DFT results

| Crystal | Space group | Functional | Remark | Result | experiment |
|---|---|---|---|---|---|
| In4Se3 (tetraindium triselenide) | No. 58 | revPBE | - | cell parameter a 12.746 Å; lattice parameter b 16.326 Å; unit-cell edge length c 4.189 Å | a = 12.308 Å (single crystal, single-crystal X-ray diffraction, on the paper's own axes) |
| bixbyite lanthanum oxide | - | BEEF-vdW | - | cell parameter a 11.457 Å | a = 11.309 Å (cubic, powder, 298 K, minority phase in V-Fe-Ti-Cr-La alloy, 5 at% La, XRD Rietveld refinement) |
| rhombohedral antimony | No. 166 | r2SCAN+D4 | - | cell parameter a 4.327 Å; unit-cell edge length c 11.399 Å | a = 4.337, c = 11.105 Å (diffraction) |
| SrO2 | I4/mmm | MS2 | - | cell parameter a 3.527 Å; unit-cell edge length c 6.730 Å | a = 3.567, c = 6.616 Å (tetragonal CaC2 type) |
| schreibersite (triiron phosphide) | - | PBE+D3 | - | cell parameter a 8.937 Å; unit-cell edge length c 4.328 Å | a = 9.1, c = 4.45 Å (tetragonal) |
| SbTeI (antimony telluroiodide) | No. 12 | optB86b-vdW | - | cell parameter a 13.789 Å; lattice parameter b 4.244 Å; unit-cell edge length c 9.252 Å; β angle 128.54 ° | a = 13.698, b = 4.229, c = 9.191 Å (monoclinic, single crystal, single-crystal XRD, on the paper's own axes) |
| cubic cobalt diselenide | No. 205 | PBE+D3 | - | cell parameter a 5.772 Å | a = 5.87 Å (trogtalite) |
| Na2SO3 (sodium sulfite) | No. 147 | r2SCAN | - | cell parameter a 5.440 Å; unit-cell edge length c 6.029 Å | a = 5.45, c = 6.14 Å (G3_2) |
| hexagonal InGaO3 | P63/mmc | HSE06+D3 | - | cell parameter a 3.297 Å; unit-cell edge length c 11.964 Å | a = 3.31, c = 12.039 Å (database record of J. Inorg. Nucl. Chem. 30) |
| AgBiP2S6 | P-1 | vdW-DF2 | - | cell parameter a 6.711 Å; lattice parameter b 7.491 Å; unit-cell edge length c 9.993 Å; interaxial angle alpha 92.48 °; β angle 90.97 °; angle between the a and b axes 95.42 ° | a = 6.383, b = 7.144, c = 9.537 Å (single crystal, 298 K, single-crystal X-ray diffraction, on the paper's own axes) |
| ScAg2 | I4/mmm | r2SCAN | - | cell parameter a 3.532 Å; unit-cell edge length c 8.924 Å | a = 3.519, c = 8.992 Å (MoSi2 type) |
| α-sodium iridate | - | LAK | - | cell parameter a 5.540 Å; lattice parameter b 9.373 Å; unit-cell edge length c 5.555 Å; β angle 109.62 ° | a = 5.43, b = 9.4, c = 5.61 Å (single crystal, single-crystal XRD, on the paper's own axes) |
| α-tin selenide | - | PBEsol | - | cell parameter a 11.434 Å; lattice parameter b 4.153 Å; unit-cell edge length c 4.361 Å | a = 11.501, b = 4.153, c = 4.445 Å (orthorhombic Pnma layered, 295 K, earlier experimental crystal structure, on the paper's own axes) |
| perovskite samarium chromite | - | vdW-DF-cx | - | cell parameter a 5.509 Å; lattice parameter b 7.599 Å; unit-cell edge length c 5.310 Å | a = 5.488, b = 7.626, c = 5.354 Å (powder, X-ray diffraction, on the paper's own axes) |
| double perovskite Ba2EuO6Sb | - | RPBE | - | cell parameter a 8.677 Å | a = 8.489 Å (diffraction) |
| vacancy-ordered double perovskite cesium tellurium iodide | - | PBE0 | - | cell parameter a 11.970 Å | a = 11.7 Å (K2PtCl6 type, X-ray powder diffraction) |
| KI (potassium iodide) | No. 225 | optB88-vdW | - | cell parameter a 7.017 Å | a = 7.07 Å (rock-salt, 298 K) |
| In3Ru | No. 136 | PBE+D3 | - | cell parameter a 7.025 Å; unit-cell edge length c 7.254 Å | a = 7.003, c = 7.247 Å (diffraction) |
| Heusler Pd2SnTi | - | HSE06 | - | cell parameter a 6.406 Å | a = 6.335 Å (cubic MnCu2Al-type full Heusler, 300 K, powder XRD) |
| TaCl5 | C2/m | SCAN | - | cell parameter a 18.711 Å; lattice parameter b 17.894 Å; unit-cell edge length c 5.902 Å; β angle 90.12 ° | - |
| beta-beryllium iodide | - | revTPSS | it relaxed far from the starting structure | cell parameter a 13.225 Å; unit-cell edge length c 21.229 Å | a = 12.19, c = 21.325 Å (diffraction) |
| orthorhombic strontium hafnate | No. 62 | vdW-DF-cx | - | cell parameter a 5.789 Å; lattice parameter b 8.148 Å; unit-cell edge length c 5.755 Å | a = 4.069 Å (perovskite, pseudocubic cell, on the paper's own axes) |
| cubic Laves phase GdIr2 | - | r2SCAN | - | cell parameter a 7.580 Å | a = 7.55 Å (diffraction) |
| Heusler HfInPd2 | - | r2SCAN+D4 | - | cell parameter a 6.531 Å | a = 6.534 Å (polycrystal, powder X-ray diffraction) |